First-principles data

r²SCAN run on La3YO6(21-31) in R-3 finished: surface energy per unit area = 1.04 J m⁻²
r2SCAN+rVV10 run on Mg4O3(OH)2 in P-3m1 finished: compression modulus = 104 GPa
r²SCAN run on zinc rhodium oxide(211) in Fd-3m (remark: may be polar) finished: surface energy per unit area = 1.90 J m⁻²
r²SCAN run on Co2Sc2O3S2 in Imm2 finished: cell volume per atom = 14.5 A^3/atom
r²SCAN run on La3Ni4Si4(015) in Immm, without spin polarization finished: work function Φ = 3.66 eV
PBEsol+DMFT at 600 K with a fixed double counting run on MnGaAl in Amm2 finished: spectral weight on magnetic ions normalised to the total at the poorer edge of the DMFT energy gap, assigned 0 if there is no gap or a broad band sets it = 0.00 %, average long-lived magnetic moment of the Mn atoms from DMFT = 1.44 Bohr magnetons
r2SCAN+rVV10 run on Rb2CaF4 in I4/mmm, (100) surface finished: surface energy per unit area = 0.43 J m⁻²
r2SCAN+rVV10 run on RaF2 in Fm-3m finished: cell volume per atom = 21.4 A^3/atom; vs expt.: volume 21.65 Å³/atom (diffraction)